crystal, symmetry, system, functional, remark, result, experiment
zinc-blende magnesium selenide, "F4̄3m, No. 216", -, r2SCAN, -, bulk modulus 50 GPa, "MgSe (Fm-3m): bulk modulus 62.8 GPa (powder, energy-dispersive X-ray diffraction under pressure)"
Ga₂NAs, "P4̄m2, No. 115", -, PBEsol, -, atomic volume 16.3 Å³ per atom, -
LaZrTaO6, P42nm, -, EV93, -, calculated electronic band gap 3.41 eV, -
WPdNi, "Cmcm, No. 63", -, LDA (VWN), -, mean density of states in a window of roughly ±0.2 eV centred on EF 0.671 states/eV per atom, -
potassium metaniobate, "R3̄, No. 148", -, AM05, -, calculated lowest direct band-gap energy E_dir 3.911 eV, -
B₂Ga₄As₃Sb₃, "P3m1, No. 156", -, PET-OMat-S+D3(BJ) (machine-learned potential), -, minimum optical phonon frequency ω_min at the Γ point (imaginary modes negative) 25.02 cm⁻¹, -
Mn₂SiSe₄, "Cmmm, No. 65", -, AM05, -, magnetic moment per atom 0.00 μ_B/atom, -
In₆Te₅S, "Cm, No. 8", -, HSE06+D3(BJ), -, calculated electronic band gap 1.04 eV, -
chromium diboride, "R3̄m, No. 166", -, HSE06, -, mean density of states in a window of roughly ±0.2 eV centred on EF 0.214 states/eV per atom, -
V₂Se, "P4/nmm, No. 129", -, HSE06+D3(BJ), -, minimum optical phonon frequency ω_min at the Γ point (imaginary modes negative) -72.44 cm⁻¹, -
InGaS₃, "P2₁/m, No. 11", -, rVV10, without LO-TO splitting, top zone-centre optical mode 364 cm⁻¹, -
MnCu2SiS4, Pmn21, -, AM05+U, -, calculated electronic band gap 1.99 eV, -
strontium orthoplumbate, "I4/mmm, No. 139", -, PBEsol+D3(BJ), doubtful: it includes the strain energy of another functional's geometry, E_form -2.13 eV/atom, "Sr2PbO4 (Pbam): formation enthalpy -1565 kJ/mol (powder, 298.15 K, isoperibol solution calorimetry in 6M HCl)"
Nb3WCN2, Imm2, -, MS-B86bl, doubtful: it includes the strain energy of another functional's geometry, E_form -0.59 eV/atom, -
SrCaS2O8, R-3, -, r2SCAN+D4, -, minimum optical phonon frequency ω_min at the Γ point (imaginary modes negative) 73.79 cm⁻¹; average electronic part of the relative permittivity 2.643; zero-frequency electronic refractive index (directional average) 1.626; linear birefringence (e-ray index minus o-ray index) -0.018, -
HfTiNi3W, R3m, -, WC, doubtful: it includes the strain energy of another functional's geometry, E_form -0.25 eV/atom, -
HfRuI₆, "P3̄1m, No. 162", -, PBEsol+DMFT, -, highest long-lived on-site d-electron moment in the paramagnetic (PM) phase 0.000 μB; largest unscreened (instantaneous) d-shell local moment 1.201 μB, -
Ni₃GaSi₂, "P6/mmm, No. 191", -, PBEsol, -, minimum optical phonon frequency ω_min at the Γ point (imaginary modes negative) 105.3 cm⁻¹; phonon-limited basal-plane resistivity at 300 K 23.02 μΩ-cm; phonon-limited resistivity along the c axis at 300 K 6.050 μΩ-cm; dimensionless electron–phonon coupling λel-ph 0.264; electronic MFP λe (T = 300 K) 11.45 nm, -
ZrTi₃N₄, "I4/mmm, No. 139", -, PBEsol, -, phonon-limited basal-plane resistivity at 300 K 18.56 μΩ-cm; phonon-limited resistivity along the c axis at 300 K 17.23 μΩ-cm; dimensionless electron–phonon coupling λel-ph 0.771; electronic MFP λe (T = 300 K) 3.646 nm, -
SrZn₂O₃, "Immm, No. 71", -, TASK, -, calculated electronic band gap 2.70 eV, -
alpha-Bi₂SeO₅, "Aem2, No. 39", +0.8% uniaxial strain along [001], MACE-MPA-0+D3(BJ) (machine-learned potential), without LO-TO splitting, top zone-centre optical mode 773 cm⁻¹, -
CuMo₅, "Cmmm, No. 65", -, PET-OMat-S (machine-learned potential), -, E_form 0.21 eV/atom, -
K₂AgAuH₆, "I4/mmm, No. 139", -, r2SCAN, -, atomic volume 14.3 Å³ per atom, -
Cd₂SiGePAs₃, "P1, No. 1", -, PBEsol, -, calculated lowest direct band-gap energy E_dir 0.438 eV, -
Na₂ZnSnSeS₃, "Cm, No. 8", -, AM05+U, doubtful, direction-averaged hole mass mh (harmonic mean) 1.335 m0, -
MgSnZn₂Te₄, "I4̄, No. 82", -, r2SCAN, -, minimum optical phonon frequency ω_min at the Γ point (imaginary modes negative) 34.52 cm⁻¹, -
Zr₂TiC, "P6̄m2, No. 187", -, HISS, -, mean density of states in a window of roughly ±0.2 eV centred on EF 0.407 states/eV per atom, -
Zr₃In₂Ga, "P4/mmm, No. 123", -, r2SCAN, -, phonon-limited basal-plane resistivity at 300 K 13.84 μΩ-cm; phonon-limited resistivity along the c axis at 300 K 56.49 μΩ-cm; dimensionless electron–phonon coupling λel-ph 0.340; electronic MFP λe (T = 300 K) 7.710 nm, -
SrInClBr2, P21/m, +2.4% biaxial strain in the (001) plane, PBEsol, -, atomic volume 33.0 Å³ per atom, -
Sn₆STe₅, "P3̄m1, No. 164", "-4.5% biaxial strain in the (10-10) plane, other dimensions held", r2SCAN+SOC, -, E_strain 47.06 meV atom⁻¹; half-trace of the in-plane stress tensor (compression negative) -5.901 GPa, -
Rb2MgSiSe4, I-42m, -, mBJ, -, calculated electronic band gap 3.72 eV, -
BaSrCdP2, Cmc21, -, HSE06, without LO-TO splitting, top zone-centre optical mode 261 cm⁻¹, -